We ran r²SCAN-L on tetragonal Fr2RhF5 in P4/mmm and found that its net magnetization is 0.00 μB/atom.
When MgTi2Sn in P4/mmm (on the lattice of MgSc2Sn) is calculated with revTPSS (remark: doubtful), the net magnetization is 0.21 μB/atom.
We ran PBEsol+D3 on orthorhombic CuSiSO2 in Pmc21 (pressure: 2 GPa) (remark: doubtful: the run may have ended in a false, metastable or unconverged electronic or spin state) and found that its net magnetization is 0.00 μB/atom.
We ran BEEF-vdW on L10 CoPt in P4/mmm (-2.4% uniaxial strain along [110]) and found that its net magnetization is 1.14 μB/atom. In experiments on unstrained CoPt (P4/mmm), the net moment is 1.2 μB/atom.
When cubic TaCo2Al in Fm-3m (ε_[110] = -0.75%, uniaxial) is calculated with PBEsol+SOC, the net magnetization is 0.48 μB/atom. Experiment gives unstrained TaCo2Al (L2_1, Fm-3m) a saturation moment per atom of 0.375 μB.
When Heusler Co2MnTi in Fm-3m is calculated with r²SCAN (remark: doubtful), the net magnetization is 1.25 μB/atom.
We ran HSE on cubic MnAu2Ga in Fm-3m (ε_[110] = +2.4%, uniaxial) and found that its net magnetization is 1.12 μB/atom.
When tetragonal Gd5In in P4/mmm is calculated with r²SCAN (remark: doubtful: it relaxed to a cell whose proportions differ from the given one's by over 8%), the net magnetization is 6.78 μB/atom.
We ran HISS on L21 Co2FeAl ((001) in-plane biaxial strain of -3%, no out-of-plane cell relaxation) and found that its net magnetization is 1.27 μB/atom. In the lab, unstrained Co2FeAl (Fm-3m) shows a saturation moment per atom of 1.35 μB (polycrystal, 4.2 K, SQUID magnetometry).
When trigonal HfTi3Zn2 in P-3m1 (same cell size and shape as HfTi3Al2) is calculated with r²SCAN, the net magnetization is 0.64 μB/atom.
We ran r²SCAN+rVV10 on TaMoS3Te in P3m1 (+2% biaxial strain in the (0001) plane) (remark: doubtful: a missing or small moment may come from starting with too little spin, or none) and found that its net magnetization is 0.00 μB/atom.
When monoclinic MoTiSe2Te2 in P2/m (same cell size and shape as HfTiSe2Te2) is calculated with HSE, the net magnetization is 0.38 μB/atom.
When trigonal SrCu2F6 in P-31m is calculated with AK13, the net magnetization is 0.22 μB/atom.
We ran OFR2 on VPtSSe3 in Pm and found that its net magnetization is 0.17 μB/atom.
When orthorhombic Fe2Co2Ni3Pt in Fmmm is calculated with MVS, the net magnetization is 1.53 μB/atom.
We ran r²SCAN+rVV10 on monoclinic Mn3ZnS2Te2 in Pm and found that its net magnetization is 0.00 μB/atom.
When MnFeF6 in R-3 is calculated with GGA-PBEsol (remark: not the ground state), the net magnetization is 0.98 μB/atom.
When tetragonal CoPd3 in P4/mmm is calculated with GGA-PBEsol, the net magnetization is 0.72 μB/atom. When CoPd3 (phase not stated) is measured, the saturation moment per atom is 0.85 μB (extrapolated to 0 K and infinite field, magnetic induction).
When tetragonal Sr2MnSnO6 in I4/m ((001)-plane biaxial strain: -1.2%) is calculated with r²SCAN+rVV10, the net magnetization is 0.30 μB/atom.
We ran EV93 on Fr2MoAgI6 in Fm-3m and found that its net magnetization is 0.30 μB/atom.
We ran GGA-PBEsol on trigonal PbRuTeO6 in P312 and found that its net magnetization is 0.22 μB/atom.
We ran rMS-RPBEl on hexagonal Mn6ZnGaSn4 in P6/mmm and found that its net magnetization is 1.34 μB/atom.
We ran OFR2 on Cs2KMoCl6 in Fm-3m and found that its net magnetization is 0.30 μB/atom.
When tetragonal Mn2C in I4/mcm is calculated with rSCAN, the net magnetization is 1.69 μB/atom.
When orthorhombic FrMnBr2Cl in Cmcm is calculated with r²SCAN+rVV10 (remark: not the ground state), the net magnetization is 1.00 μB/atom.
We ran HSE on hexagonal cobalt monoboride in P-6m2 (same cell size and shape as RuB) and found that its net magnetization is 0.72 μB/atom.
We ran HISS on tetragonal CoGa2Se4 in I-42m ((001)-plane biaxial strain: -0.75%) and found that its net magnetization is 0.00 μB/atom.
When orthorhombic TiAu5 in Cmmm (pressure: 10 GPa) is calculated with DFT-LDA, the net magnetization is 0.06 μB/atom.
We ran TM on CoMn7 in Fm-3m (remark: doubtful) and found that its net magnetization is 0.35 μB/atom.
When cubic NiPt3 in Pm-3m (same cell size and shape as TaPt3) is calculated with r²SCAN-L, the net magnetization is 0.43 μB/atom.
When EuSi2 in P6/mmm is calculated with PBEsol+U (remark: not the ground state), the net magnetization is 2.33 μB/atom.
We ran r²SCAN+D3(BJ) on V2PtS4Se2 in P3m1 and found that its net magnetization is 0.24 μB/atom.